1. PtFeCo6 [Cmmm]: optPBE-vdW mean atomic volume 11.8 Å³/atom
2. VRu8 [I4/mmm]: r²SCAN+D3(BJ) mean atomic volume 13.4 Å³/atom
3. AlIn3N5Sc [Imm2]: hybrid DFT (HSE06) mean atomic volume 14.1 Å³/atom
4. SiSm2Zn [P4/mmm]: SevenNet-0 (machine-learned potential) mean atomic volume 23.3 Å³/atom
5. GeHfPt [Pnma]: hybrid DFT (HSE06) mean atomic volume 16.8 Å³/atom
6. H4MnO2F2 [C2/m]: r²SCAN+rVV10 mean atomic volume 8.6 Å³/atom
7. C4MoNbSi2 [P3m1]: r²SCAN+SOC mean atomic volume 12.0 Å³/atom
8. Mn8Sn [I4/mmm], uniaxial [001] strain of +1%: PET-OMat-S (machine-learned potential) mean atomic volume 11.9 Å³/atom
9. Rh5Al3 [Cmmm], +2% biaxial strain in the (010) plane: DFT (r2SCAN) mean atomic volume 13.8 Å³/atom
10. 1T-PtS2 [P-3m1]: r²SCAN+D3(BJ) mean atomic volume 18.5 Å³/atom; vs lab value: volume = 18.26 Å³/atom (diffraction)
11. Ag3Ba2NiSi2 [P3m1], at p = 2 GPa: PET-OMat-S (machine-learned potential) mean atomic volume 23.5 Å³/atom
12. Pt3RuSi4Zr2 [P-4m2], at p = 10 GPa: DFT-PBEsol mean atomic volume 15.1 Å³/atom
13. Cl6Cs2KTb [P4/mmm], P4/mmm chemical order, 67% hetero-pairs: DFT-PBEsol mean atomic volume 34.3 Å³/atom
14. Cd2HgMgS4 [P3m1]: TM mean atomic volume 24.7 Å³/atom
15. C8H4Cr2Te8P2 [Cmce]: r²SCAN+rVV10 mean atomic volume 20.8 Å³/atom
16. YAl2Ga6 [P6/mmm]: DFT-PBEsol mean atomic volume 18.2 Å³/atom